Computed values

According to DFT (PBEsol), orthorhombic ZrTaNbN<sub>3</sub> (Amm2, #38) (uniaxial strain ε = +0.75% along [100]) has a unit-cell edge length a of 5.559 Å, a unit-cell parameter b of 3.007 Å, a lattice parameter c of 15.64 Å, a theoretical density of 10.34 g/cm3, a mean nearest-neighbour distance of 2.193 Å and a minimum distance from Zr to its nearest neighbors of 2.245 Å.
Measurements on Cs2KNiF6 (Fm-3m) find a = 8.93 Å (powder). At the PBE+U level, cubic Cs<sub>2</sub>KNiF<sub>6</sub> (Fm-3m, #225) shows a unit-cell edge length a of 9.112 Å.
At the PBE+D3(BJ) level, trigonal WMoSSe<sub>3</sub> (P3m1, #156) (uniaxial strain ε = -1.6% along [11-20]) shows a unit-cell edge length a of 3.241 Å, a lattice parameter c of 25.27 Å, a theoretical density of 8.008 g/cm3, a mean nearest-neighbour distance of 2.482 Å, a minimum distance from S to its nearest neighbors of 2.403 Å and a largest S–ligand distance in the first coordination shell of 2.423 Å.
At the DFT (PBEsol) level, Zr2Ti3N5 (R-3m) (-1.5% biaxial strain in the (0001) plane) shows a unit-cell edge length a of 3.035 Å, a lattice parameter c of 38.10 Å, a theoretical density of 6.490 g/cm3, a mean nearest-neighbour distance of 2.139 Å, a minimum distance from N to its nearest neighbors of 2.112 Å and a largest N–ligand distance in the first coordination shell of 2.239 Å.
At the r2SCAN meta-GGA level, monoclinic In<sub>5</sub>GaAl<sub>2</sub>N<sub>8</sub> (Cm, #8) ((001)-plane biaxial strain: -3.6%) shows a unit-cell edge length a of 21.84 Å, a unit-cell parameter b of 3.251 Å, a lattice parameter c of 6.050 Å, a theoretical density of 6.443 g/cm3, a mean nearest-neighbour distance of 1.977 Å and a minimum distance from In to its nearest neighbors of 2.078 Å.
At the DFT (PBE) level, SnSiO4 (Cmmm) (-0.75% biaxial strain in the (001) plane) shows a unit-cell edge length a of 6.280 Å, a unit-cell parameter b of 6.457 Å, a lattice parameter c of 2.994 Å, a theoretical density of 5.765 g/cm3, a mean nearest-neighbour distance of 1.848 Å and a minimum distance from Sn to its nearest neighbors of 2.036 Å.
At the DFT (PBEsol) level, hexagonal NaLiS<sub>2</sub> (P6<sub>3</sub>/mmc, #194) (uniaxial strain ε = -1.6% along [1-100]) shows a unit-cell edge length a of 4.089 Å, a lattice parameter c of 10.34 Å, a theoretical density of 2.061 g/cm3, a mean nearest-neighbour distance of 2.415 Å, a minimum distance from Li to its nearest neighbors of 2.582 Å and a largest Li–ligand distance in the first coordination shell of 2.613 Å.
At the DFT (PBE) level, orthorhombic Cd<sub>2</sub>SnMgO<sub>4</sub> (Pmm2, #25) ((001)-plane biaxial strain: +0.8%) shows a unit-cell edge length a of 3.606 Å, a unit-cell parameter b of 7.529 Å, a lattice parameter c of 4.847 Å, a theoretical density of 5.449 g/cm3, a mean nearest-neighbour distance of 2.096 Å and a minimum distance from Sn to its nearest neighbors of 2.192 Å.
When unstrained Se (hexagonal (metallic), P3121) is measured, the density is 4.79 g/cm³. When unstrained Se (trigonal A8, P3121) is measured, a = 4.364, c = 4.959 Å (298 K). At the PBE+D3(BJ) level, trigonal elemental selenium (P3<sub>1</sub>21, #152) (uniaxial strain ε = +2% along [11-20]) shows a unit-cell edge length a of 4.063 Å, a lattice parameter c of 5.115 Å, a theoretical density of 5.312 g/cm3, a mean nearest-neighbour distance of 2.439 Å, a minimum distance from Se to its nearest neighbors of 2.439 Å and a largest Se–ligand distance in the first coordination shell of 2.444 Å.
In experiments on Bi (A7, R-3m) at ambient pressure, the density is 9.8 g/cm³ (293 K). According to DFT (PBEsol), tetragonal elemental bismuth (P4/nmm, #129) (under 2 GPa) (remark: doubtful: the cell may not be fully relaxed) has a unit-cell edge length a of 4.477 Å, a lattice parameter c of 3.202 Å, a theoretical density of 10.81 g/cm3, a largest Bi–ligand distance in the first coordination shell of 3.202 Å and a relative volume change of -3.519 %.
According to DFT (PBEsol), trigonal W<sub>2</sub>Mo (P-3m1, #164) ((0001)-plane biaxial strain: +1.5%) has a unit-cell edge length a of 4.520 Å, a lattice parameter c of 2.694 Å, a theoretical density of 16.15 g/cm3, a mean nearest-neighbour distance of 2.694 Å, a minimum distance from W to its nearest neighbors of 2.694 Å and a largest W–ligand distance in the first coordination shell of 2.764 Å.
According to DFT-LDA, rhombohedral SnSi<sub>3</sub>Ge<sub>4</sub> (R3m, #160) ((10-10)-plane biaxial strain: -3.6%) has a unit-cell edge length a of 4.021 Å, a lattice parameter c of 37.80 Å, a theoretical density of 4.793 g/cm3, a mean nearest-neighbour distance of 2.356 Å, a minimum distance from Si to its nearest neighbors of 2.313 Å and a largest Si–ligand distance in the first coordination shell of 2.413 Å.
At the DFT (PBEsol) level, cubic Rb<sub>2</sub>HgBiF<sub>6</sub> (Fm-3m, #225) shows a unit-cell edge length a of 9.485 Å, a theoretical density of 5.406 g/cm3 and a mean nearest-neighbour distance of 2.488 Å.
According to DFT (PBE), orthorhombic MnFe<sub>2</sub>Pd<sub>2</sub>Ni<sub>7</sub> (Pmm2, #25) (uniaxial strain ε = -0.8% along [010]) has a unit-cell edge length a of 3.636 Å, a unit-cell parameter b of 3.624 Å, a lattice parameter c of 10.96 Å, a theoretical density of 9.087 g/cm3, a mean nearest-neighbour distance of 2.533 Å and a minimum distance from Fe to its nearest neighbors of 2.473 Å.
At the DFT (PBE) level, rhombohedral Au<sub>3</sub>AgSn<sub>4</sub> (R3, #146) ((0001)-plane biaxial strain: +0.5%) shows a unit-cell edge length a of 8.798 Å, a lattice parameter c of 8.216 Å, a theoretical density of 10.61 g/cm3, a mean nearest-neighbour distance of 2.898 Å, a minimum distance from Ag to its nearest neighbors of 2.988 Å and a largest Ag–ligand distance in the first coordination shell of 3.147 Å.
At the r2SCAN meta-GGA level, cubic Na<sub>2</sub>TaNbO<sub>6</sub> (Fm-3m, #225) shows a unit-cell edge length a of 7.896 Å, a theoretical density of 5.611 g/cm3 and a mean nearest-neighbour distance of 2.137 Å.
According to DFT (PBEsol), orthorhombic neodymium oxide bromide (Cmme, #67) has a unit-cell edge length a of 5.607 Å, a unit-cell parameter b of 5.633 Å, a lattice parameter c of 7.492 Å, a theoretical density of 6.741 g/cm3 and a mean nearest-neighbour distance of 2.599 Å.
According to DFT (PBE), an atomically thin sheet of WMoO<sub>6</sub> (uniaxial strain ε<sub>xx</sub> = -2.4%, x ∥ shortest lattice vector) has a unit-cell edge length a of 3.635 Å, a unit-cell parameter b of 3.874 Å, a mean nearest-neighbour distance of 1.779 Å, a thickness d from the bottommost to the topmost atom of 6.563 Å, a minimum distance from Mo to its nearest neighbors of 1.680 Å and a largest Mo–ligand distance in the first coordination shell of 2.136 Å.
According to DFT (PBEsol), monoclinic GeSiO<sub>4</sub> (P2<sub>1</sub>/c, #14) (uniaxial strain ε = -0.75% along [001]) has a unit-cell edge length a of 5.108 Å, a unit-cell parameter b of 4.335 Å, a lattice parameter c of 5.079 Å, a theoretical density of 5.308 g/cm3, a mean nearest-neighbour distance of 1.787 Å and a minimum distance from Si to its nearest neighbors of 1.762 Å.
At the r2SCAN meta-GGA level, tetragonal GeBi<sub>2</sub>S<sub>2</sub>Te<sub>2</sub> (I-4m2, #119) (under 4 GPa) shows a unit-cell edge length a of 5.773 Å, a lattice parameter c of 11.71 Å, a theoretical density of 6.891 g/cm3, a mean nearest-neighbour distance of 2.830 Å, a minimum distance from S to its nearest neighbors of 2.822 Å and a largest S–ligand distance in the first coordination shell of 2.889 Å.
According to PBE+D3(BJ), orthorhombic W<sub>2</sub>S<sub>3</sub>Te (Imm2, #44) ((010)-plane biaxial strain: +1.2%) has a unit-cell edge length a of 3.274 Å, a unit-cell parameter b of 25.71 Å, a lattice parameter c of 5.627 Å, a theoretical density of 8.295 g/cm3, a mean nearest-neighbour distance of 2.465 Å and a minimum distance from W to its nearest neighbors of 2.399 Å.
At the r2SCAN meta-GGA level, Hf3CN2 (P6322) shows a unit-cell edge length a of 5.481 Å, a lattice parameter c of 5.456 Å, a theoretical density of 13.46 g/cm3, a mean nearest-neighbour distance of 2.280 Å, a minimum distance from C to its nearest neighbors of 2.279 Å and a largest C–ligand distance in the first coordination shell of 2.279 Å.
Experimentally, LaSO (Cmce) has a = 13.215, b = 5.943, c = 5.938 Å (diffraction, on the paper's own axes). At the r2SCAN meta-GGA level, orthorhombic LaSO (Cmce, #64) shows a unit-cell edge length a of 13.25 Å, a unit-cell parameter b of 5.944 Å, a lattice parameter c of 5.939 Å, a theoretical density of 5.309 g/cm3, a mean nearest-neighbour distance of 2.289 Å and a minimum distance from La to its nearest neighbors of 2.387 Å.
Experimentally, unstrained CsGeBr3 (R3m) has a = 7.899, c = 9.998 Å (powder X-ray diffraction). According to DFT (PBE), rhombohedral perovskite cesium tribromogermanate ((0001)-plane biaxial strain: +2%) has a unit-cell edge length a of 8.206 Å, a lattice parameter c of 10.16 Å, a theoretical density of 3.742 g/cm3, a mean nearest-neighbour distance of 2.875 Å, a minimum distance from Ge to its nearest neighbors of 2.566 Å and a largest Ge–ligand distance in the first coordination shell of 2.566 Å.
According to DFT (PBE), TaNbN2 (C2) (+1% biaxial strain in the (010) plane) has a unit-cell edge length a of 10.89 Å, a unit-cell parameter b of 5.201 Å, a lattice parameter c of 5.894 Å, a theoretical density of 10.71 g/cm3, a mean nearest-neighbour distance of 2.094 Å and a minimum distance from Ta to its nearest neighbors of 2.041 Å.
According to DFT (PBEsol), HfZr2Cr (Pmmm) (-1% biaxial strain in the (010) plane) has a unit-cell edge length a of 3.265 Å, a unit-cell parameter b of 4.829 Å, a lattice parameter c of 4.828 Å, a theoretical density of 9.006 g/cm3, a mean nearest-neighbour distance of 2.914 Å and a minimum distance from Cr to its nearest neighbors of 2.914 Å.
When NbO2 (I41/a) is measured, the density is 5.9 g/cm³ (single crystal, 293 K). At the r2SCAN meta-GGA level, NbO2 (I41/amd) shows a unit-cell edge length a of 4.014 Å, a lattice parameter c of 8.802 Å, a theoretical density of 5.851 g/cm3, a mean nearest-neighbour distance of 2.007 Å, a minimum distance from O to its nearest neighbors of 2.007 Å and a largest O–ligand distance in the first coordination shell of 2.151 Å.
According to DFT (PBEsol), LaBiAl2O6 (P42/mcm) (at 16 GPa) has a unit-cell edge length a of 5.186 Å, a lattice parameter c of 7.444 Å, a theoretical density of 8.258 g/cm3, a mean nearest-neighbour distance of 1.971 Å, a minimum distance from La to its nearest neighbors of 2.443 Å and a largest La–ligand distance in the first coordination shell of 2.795 Å.
At the r2SCAN+D3(BJ) level, monoclinic TiPt<sub>3</sub>Se<sub>8</sub> (C2/m, #12) ((100)-plane biaxial strain: -2.4%) shows a unit-cell edge length a of 23.99 Å, a unit-cell parameter b of 3.599 Å, a lattice parameter c of 6.190 Å, a theoretical density of 8.112 g/cm3, a mean nearest-neighbour distance of 2.508 Å and a minimum distance from Ti to its nearest neighbors of 2.560 Å.
Measurements on PbTiO3 (cubic, Pm-3m) at ambient pressure find a = 3.97 Å. Measurements on PbTiO3 (macedonite, tetragonal, P4mm) at ambient pressure find a density of 7.82 g/cm³ (natural mineral). At the DFT (PBE) level, cubic PbTiO3 (Pm-3m) (at 6 GPa) shows a unit-cell edge length a of 3.926 Å, a theoretical density of 8.316 g/cm3, a mean nearest-neighbour distance of 2.126 Å, a minimum distance from Ti to its nearest neighbors of 1.963 Å, a largest Ti–ligand distance in the first coordination shell of 1.963 Å and a relative volume change of -3.189 %.
According to DFT (PBE), Mg2PBr (R3m) has a unit-cell edge length a of 4.284 Å, a lattice parameter c of 21.42 Å, a theoretical density of 2.334 g/cm3, a mean nearest-neighbour distance of 2.510 Å, a minimum distance from Mg to its nearest neighbors of 2.391 Å and a largest Mg–ligand distance in the first coordination shell of 2.485 Å.
At the DFT (PBE) level, TaNb3O8 (Pmmm) (+1% biaxial strain in the (010) plane) shows a unit-cell edge length a of 2.945 Å, a unit-cell parameter b of 6.990 Å, a lattice parameter c of 7.096 Å, a theoretical density of 6.681 g/cm3, a mean nearest-neighbour distance of 2.040 Å and a minimum distance from O to its nearest neighbors of 2.020 Å.